optB88-vdW run on FeCo6Ni5 (P3m1) finished: density of states within about 0.4 eV of the Fermi level = 1.119 states/eV per atom, spin polarisation near the Fermi level = -56.48 %, largest spin moment on one atom = 2.451 μB
LAK run on orthorhombic RuSiTa (Ima2), (001) plane strained biaxially by +1% finished: density of states within about 0.4 eV of the Fermi level = 0.629 states/eV per atom
PBEsol run on monoclinic Mo₅N₆Zr (C2/m), (010) plane strained biaxially by +3% finished: density of states within about 0.4 eV of the Fermi level = 0.436 states/eV per atom, mean in-plane stress, positive in tension = 19.91 GPa
vdW-DF-C09 run on Ba2La2CdO6 (I4/mmm) finished: density of states within about 0.4 eV of the Fermi level = 0.070 states/eV per atom
revTPSS run on orthorhombic molybdenum triselenide (Imma) finished: density of states within about 0.4 eV of the Fermi level = 0.632 states/eV per atom
PBE+D3(BJ) run on monoclinic MoReS₂Te₂ (Pm) (remark: doubtful: the average over energy may be far from the value at the Fermi level itself, and can even change the other way) finished: density of states within about 0.4 eV of the Fermi level = 0.222 states/eV per atom
PBEsol run on hexagonal C₃Ge₂Mo (P6₃mc) finished: density of states within about 0.4 eV of the Fermi level = 0.268 states/eV per atom
GFN1-xTB (tight binding) run on trigonal S₇SeTaW₃ (P3m1), [1-100]–[0001] shear strain: +3% finished: density of states within about 0.4 eV of the Fermi level = 0.231 states/eV per atom, energy relative to the unstrained cell = 0.324 meV/atom, shear stress = 0.210 GPa
r2SCAN run on Pd4Au3Ag2Cd3 (P-3m1), on the lattice of Pd4Au3Ag2In3 finished: density of states within about 0.4 eV of the Fermi level = 0.317 states/eV per atom
SCAN run on monoclinic C₂Si₉Sn (Cm), uniaxial strain ∥ [010]: -3% finished: density of states within about 0.4 eV of the Fermi level = 0.136 states/eV per atom
r2SCAN run on trigonal As₄Cl₄P₂Pb₃ (P3m1) (remark: doubtful) finished: density of states within about 0.4 eV of the Fermi level = 0.185 states/eV per atom
PBEsol run on hexagonal Co₃Ir (P-6m2) finished: density of states within about 0.4 eV of the Fermi level = 1.062 states/eV per atom, largest spin moment on one atom = 1.644 μB
r2SCAN run on monoclinic C₆Cr₂HfTa₃ (C2), spin-restricted finished: density of states within about 0.4 eV of the Fermi level = 0.622 states/eV per atom
PBE+D3(BJ) run on trigonal ReS₃SeW (P3m1) finished: density of states within about 0.4 eV of the Fermi level = 0.408 states/eV per atom
PBE run on monoclinic Mo₇N₈W (Cm), (010) plane strained biaxially by -1.5% finished: density of states within about 0.4 eV of the Fermi level = 0.394 states/eV per atom, energy relative to the unstrained cell = 10.21 meV/atom, mean in-plane stress, positive in tension = -10.67 GPa
WC run on tetragonal CsMn₂P₂ (I4/mmm), FM finished: density of states within about 0.4 eV of the Fermi level = 0.677 states/eV per atom, spin polarisation near the Fermi level = -59.09 %, largest spin moment on one atom = 1.738 μB; vs experimental value: CsMn2P2 (I4/mmm): ordered moment = 2.94 μB (for Mn, at 3.5 K, by neutron diffraction, on a powder)
AM05 run on orthorhombic palladium monosilicide (Pnma), fixed NiSi cell finished: density of states within about 0.4 eV of the Fermi level = 0.213 states/eV per atom
PBEsol run on rhombohedral Co₂NiRuSi₈ (R3m), uniaxial strain ∥ [0001]: -1% finished: density of states within about 0.4 eV of the Fermi level = 0.326 states/eV per atom
vdW-DF-C09 run on orthorhombic Mo₃S₈Ta (Imm2), uniaxial strain ∥ [010]: +0.5% finished: density of states within about 0.4 eV of the Fermi level = 0.231 states/eV per atom
PBEsol run on trigonal B₃GaSb₆Sc₂ (P3m1), fixed GaAl₂B₃Sb₆ cell finished: density of states within about 0.4 eV of the Fermi level = 0.388 states/eV per atom
GFN1-xTB (tight binding) run on NbW2MoS8 (Pmm2), +3% biaxial strain in the (010) plane, other dimensions held finished: density of states within about 0.4 eV of the Fermi level = 0.345 states/eV per atom, energy relative to the unstrained cell = 18.82 meV/atom, mean in-plane stress, positive in tension = 5.419 GPa
PBEsol run on CsTlNb2O7 (P4/mmm), at 2 GPa finished: density of states within about 0.4 eV of the Fermi level = 0.278 states/eV per atom
r2SCAN+rVV10 run on orthorhombic Ge₂Ir₅Pb₂Pd₃ (Pmm2), pressurized to 4.5 GPa finished: density of states within about 0.4 eV of the Fermi level = 0.576 states/eV per atom
r2SCAN run on monoclinic O₈TiV₂W (Pm), [010]–[001] shear strain: +5.4% finished: density of states within about 0.4 eV of the Fermi level = 0.298 states/eV per atom, spin polarisation near the Fermi level = 80.03 %, largest spin moment on one atom = 1.637 μB